{"compound": "InMoO4F", "space_group": "C2/m", "method": "DFT-PBEsol", "formation energy [eV/atom]": -2.01}
{"compound": "YLuTi2N2O4", "space_group": "C2", "method": "DFT-r2SCAN", "remark": "doubtful: the cell and its end members may not have kept one structure", "energy of mixing from YTiNO2 and LuTiNO2 in the I212121 structure [meV/atom]": -0.059}
{"compound": "Lu2Ni2Te", "space_group": "P-6m2", "method": "LDA+U+SOC", "calculated band gap [eV]": 0.00}
{"compound": "MgLuAlO4", "space_group": "Imma", "method": "DFT-HSE06", "calculated smallest direct gap [eV]": 5.052}
{"compound": "Ga2AlPSb2", "space_group": "P3m1", "system": "-1% biaxial strain in the (10-10) plane", "method": "DFT-r2SCAN", "volume [Å³/atom]": 25.8}
{"compound": "indium monosulfide", "space_group": "R-3m", "method": "r²SCAN+D3(BJ)", "volume [Å³/atom]": 26.5, "expt.": "InS (Pnnm): volume 23.29 Å³/atom (diffraction)"}
{"compound": "CuAgIn2Se2Te2", "space_group": "P1", "system": "+0.75% shear strain between [010] and [100]", "method": "DFT-r2SCAN", "lowest optical phonon at the zone centre (negative if imaginary) [cm⁻¹]": 39.91}
{"compound": "NbW2Mo3", "space_group": "Amm2", "method": "PET-OMAD-S (machine-learned potential)", "lowest optical phonon at the zone centre (negative if imaginary) [cm⁻¹]": 121.3}